{"compound": "CaScAu2Ga2", "space_group": "P-3m1", "system": "at 4 GPa", "method": "GGA-PBEsol", "V/N [Å3/atom]": 18.6}
{"compound": "ordered Cs0.25K0.75H", "space_group": "No. 139", "system": "at a pressure of 3 GPa", "method": "GGA-PBEsol", "V/N [Å3/atom]": 20.8}
{"compound": "ordered Rb0.5K0.5F", "space_group": "No. 166", "method": "LDA", "V/N [Å3/atom]": 18.7}
{"compound": "Zr2AuZn", "space_group": "No. 65", "method": "GGA-PBEsol", "V/N [Å3/atom]": 18.5}
{"compound": "In5Ga2P5As2", "space_group": "R3m", "system": "+0.75% biaxial strain in the (0001) plane", "method": "PET-MAD-S 1.6 (machine-learned potential)", "V/N [Å3/atom]": 25.2}
{"compound": "AuB", "space_group": "No. 129", "method": "AM05", "V/N [Å3/atom]": 12.0}
{"compound": "L12 MnNi3", "method": "GGA-PBEsol", "V/N [Å3/atom]": 10.8, "observed": "volume = 11.60 Å³/atom (diffraction)"}
{"compound": "ordered Cd0.4Hg0.4Zn0.2Te", "space_group": "No. 8", "method": "vdW-DF2", "V/N [Å3/atom]": 38.5}
{"compound": "GaAl3N3P", "space_group": "Amm2", "method": "GGA-PBEsol", "V/N [Å3/atom]": 12.7}
{"compound": "SnAs", "space_group": "No. 12", "method": "rVV10", "V/N [Å3/atom]": 29.3}
{"compound": "CdSiN2", "space_group": "No. 119", "method": "HSE", "V/N [Å3/atom]": 19.5}
{"compound": "BaNb2O6", "space_group": "No. 55", "method": "HSE", "V/N [Å3/atom]": 13.8, "observed": "BaNb2O6 (P21/c): volume = 13.86 Å³/atom (diffraction)"}
{"compound": "Ba2PbF6", "space_group": "No. 71", "method": "WC", "V/N [Å3/atom]": 18.8}
{"compound": "ZnSnP2", "space_group": "No. 115", "method": "PET-MAD-S 1.6 (machine-learned potential)", "V/N [Å3/atom]": 22.7}
{"compound": "Bi2CrAlO6", "space_group": "No. 146", "method": "r2SCAN+rVV10", "V/N [Å3/atom]": 11.4}
{"compound": "MgIr2In", "space_group": "No. 225", "method": "GGA-PBEsol", "V/N [Å3/atom]": 15.6}
{"compound": "Sr2CuAl", "space_group": "R3m", "method": "HSE", "V/N [Å3/atom]": 34.7}
{"compound": "Ta3Ni", "space_group": "Pm-3n", "method": "PET-OMat-S (machine-learned potential)", "V/N [Å3/atom]": 16.4}
{"compound": "sulvanite-type Cu3VTe4", "space_group": "P-43m", "method": "AM05", "V/N [Å3/atom]": 25.4}
{"compound": "ordered Mg1.5Zn0.5Si", "space_group": "No. 224", "method": "BEEF-vdW", "V/N [Å3/atom]": 20.4}
{"compound": "hcp Hf", "system": "biaxially strained by +1% in the (10-10) plane", "method": "GGA-PBEsol", "V/N [Å3/atom]": 21.9, "observed": "unstrained Hf (P63/mmc): volume = 22.38 Å³/atom (diffraction)"}
{"compound": "PbO", "space_group": "No. 136", "method": "GGA-PBEsol", "V/N [Å3/atom]": 18.1, "observed": "PbO (P4/nmm): volume = 19.68 Å³/atom (77 K, diffraction)"}
{"compound": "AgAuAl2O4", "space_group": "P-6m2", "system": "at 5 GPa", "method": "LDA", "V/N [Å3/atom]": 10.5}
{"compound": "TiMo3S6Te2", "space_group": "No. 156", "system": "biaxially strained by -1.5% in the (0001) plane", "method": "LDA", "V/N [Å3/atom]": 18.5}